DFT results

According to LDA (VWN), ZrWN (P3m1, no. 156) (constrained to the ZrWC lattice) has a calculated band-gap energy of 0.0 eV.

According to PBE+D3, In (I4/mmm) (+2.4% uniaxial strain along [100]) has a mean atomic volume of 27 Å^3/atom. Measurements on unstrained In (I4/mmm) find a volume of 26.02 Å³/atom (diffraction).

According to PBEsol, cubic BaF2 (Fm-3m) (at 2.5 GPa) (remark: doubtful) has a direction-averaged hole mass m<sub>h</sub> (harmonic mean) of 3.393 m_0.

At the GW (G0W0@PBEsol) level, villiaumite (sodium fluoride) (P = 3 GPa) shows a calculated direct band gap of 10.99 eV. Measurements on NaF (Fm-3m) at ambient pressure find a band gap of 11.5 eV (approximate value).

At the PET-OMAD-S (machine-learned potential) level, antifluorite diiridium phosphide shows a modulus of rigidity (Hill average) of 90.67 GPa, a Young's modulus (Voigt–Reuss–Hill average) of 246.4 GPa, a single-crystal elastic constant C11 of 574.0 GPa, a single-crystal elastic constant C12 of 148.4 GPa, a single-crystal elastic constant C44 of 46.85 GPa and a Voigt-Reuss-Hill Poisson ratio ν<sub>VRH</sub> of 0.358.

At the HSE06@PBE level, MgZnO<sub>2</sub> (P4/mmm, no. 123) (ε<sub>biax</sub> = +1.2% in the (001) plane) shows a calculated band-gap energy of 3.3 eV. Experimentally, Mg0.5Zn0.5O (alloy) has a band gap of 4.5 eV (film).

According to PBEsol, Li<sub>2</sub>RhIn (F-43m, no. 216) (remark: without LO-TO splitting) has a top zone-centre optical mode of 394 1/cm.

At the PBEsol level, rock-salt BaTe (Fm-3m) (+1% biaxial strain in the (001) plane) (remark: doubtful) shows a conduction-band effective mass of 0.35 m_0.